First-principles data

## Hf2VS6 in P-3m1
PBE+D3(BJ) results
maximum site-projected spin moment: 1.136 Bohr magnetons

## orthorhombic CoK2Ge2O6 in #20
PBE+U results
maximum site-projected spin moment: 2.690 Bohr magnetons

## Ni4PbMn3O12 in Im-3
PBE+U results
maximum site-projected spin moment: 3.890 Bohr magnetons

## hexagonal Ba3BVO7 in #186
r²SCAN results
maximum site-projected spin moment: 0.000 Bohr magnetons

## monoclinic Al5Cu3NiFe in #8
GGA-PBE results
maximum site-projected spin moment: 1.320 Bohr magnetons

## cubic ZrNiCe2O6 in #225
LDA+U results
maximum site-projected spin moment: 1.599 Bohr magnetons

## tetragonal Cu2Ni2N in #123, [110] axis strained uniaxially by +1.6%
GGA-PBEsol results
maximum site-projected spin moment: 0.228 Bohr magnetons
strain energy Es: 1.233 meV/atom
σ (uniaxial, tension positive): 2.317 GPa

## rutile-type vanadium(II) fluoride
HSE03 results
maximum site-projected spin moment: 2.731 Bohr magnetons

## hexagonal NiMo3C2 in #194
GGA-PBE results
maximum site-projected spin moment: 0.000 Bohr magnetons

## monoclinic chromium(II) fluoride in #14, ε_biax = -1.2% in the (100) plane
r2SCAN0 results
maximum site-projected spin moment: 3.788 Bohr magnetons
experiment: unstrained CrF2 (distorted rutile, P21/c): ordered moment 3.96 μB (for Cr)

## cubic TiCoF6 in #225
HSE results
remark: not the ground state
maximum site-projected spin moment: 2.698 Bohr magnetons

## rhombohedral Ni3ZnO4 in #166, ε_biax = +1% in the (0001) plane
mBJ results
maximum site-projected spin moment: 1.729 Bohr magnetons

## monoclinic ferrous chloride in #12
rSCAN results
remark: not the ground state
maximum site-projected spin moment: 3.576 Bohr magnetons
experiment: FeCl2 (hexagonal, R-3m): ordered moment 4.4 μB (for Fe, neutron diffraction)

## Ba2RuPbO6 in P4/mmm
HSE results
remark: doubtful
maximum site-projected spin moment: 1.728 Bohr magnetons

## NiNbO2F2 in C2/c
PBE+U results
maximum site-projected spin moment: 1.010 Bohr magnetons

## cubic Cr7SrO12 in #204
r²SCAN results
maximum site-projected spin moment: 3.030 Bohr magnetons

## orthorhombic cobalt chromate in #62
r²SCAN results
maximum site-projected spin moment: 2.444 Bohr magnetons

## cubic potassium hexabromorhenate in #225, ε_biax = +2% in the (111) plane
revTPSS results
remark: not the ground state
maximum site-projected spin moment: 2.370 Bohr magnetons

## AgCoF4 in P213
PBE+U results
maximum site-projected spin moment: 3.070 Bohr magnetons

## rhombohedral Bi2V2SrO7 in #155
r²SCAN results
maximum site-projected spin moment: 1.710 Bohr magnetons

## CuAlSb4O12 in P2/m
GGA-PBE results
maximum site-projected spin moment: 0.168 Bohr magnetons

## monoclinic Ni5Cu2Li5O12 in #5
PBE+U results
maximum site-projected spin moment: 1.740 Bohr magnetons

## MoVS3Te in P3m1, +1.2% biaxial strain in the (0001) plane
LDA results
maximum site-projected spin moment: 0.132 Bohr magnetons

## Rb3NaNi2F8 in P-3m1
PBE+U results
maximum site-projected spin moment: 1.830 Bohr magnetons

## tetragonal lithium nickel oxide in #141
GGA-PBE results
remark: doubtful
maximum site-projected spin moment: 0.732 Bohr magnetons

## tetragonal TaTiPb2O6 in #123
GGA-PBE results
remark: doubtful
maximum site-projected spin moment: 0.355 Bohr magnetons

## orthorhombic Al2In2NiLu in #63
GGA-PBE results
maximum site-projected spin moment: 0.000 Bohr magnetons

## rhombohedral MnGeCl6 in #146
LDA results
maximum site-projected spin moment: 4.223 Bohr magnetons

## SrMgCoF6 in P-31c
r²SCAN results
maximum site-projected spin moment: 2.770 Bohr magnetons

## VWO5 in I4mm
GGA-PBEsol results
remark: doubtful
maximum site-projected spin moment: 0.000 Bohr magnetons

## orthorhombic sodium iron trifluoride in #63
r²SCAN results
maximum site-projected spin moment: 3.716 Bohr magnetons
experiment: NaFeF3 (Pnma): ordered moment 4.242 μB (for Fe, powder neutron diffraction)

## MnGa in Pm-3m, on the lattice of MnNi
r²SCAN results
maximum site-projected spin moment: 3.038 Bohr magnetons